We ran r²SCAN on Cu2ZnSiTe3S (P1, no. 1) and found that its electronic dielectric permittivity εel (r2SCAN meta-GGA) is 9.91.
When Hf3SiO8 (I-42m, no. 121) is calculated with r²SCAN, the electronic dielectric permittivity εel (r2SCAN meta-GGA) is 4.35.
We ran r²SCAN on Zn2Al2S5 (C2, no. 5) and found that its electronic dielectric permittivity εel (r2SCAN meta-GGA) is 4.88.
When CuGa5Se8 (P-42m, no. 111) is calculated with r²SCAN, the electronic dielectric permittivity εel (r2SCAN meta-GGA) is 7.74. Experimentally, CuGa5Se8 (P-42m) has an electronic permittivity of 7 (polycrystal, 295 K, Sellmeier fit to ellipsometric refractive index).
We ran r²SCAN on Th3AsN3 (R-3, no. 148) and found that its electronic dielectric permittivity εel (r2SCAN meta-GGA) is 8.91.
We ran r²SCAN on YInS3 (P21/m, no. 11) and found that its electronic dielectric permittivity εel (r2SCAN meta-GGA) is 5.26.
We ran r²SCAN on stannite-type Cu2ZnSiTe4 and found that its electronic dielectric permittivity εel (r2SCAN meta-GGA) is 11.11.
When NaInGe2O6 pyroxene is calculated with r²SCAN, the electronic dielectric permittivity εel (r2SCAN meta-GGA) is 3.29.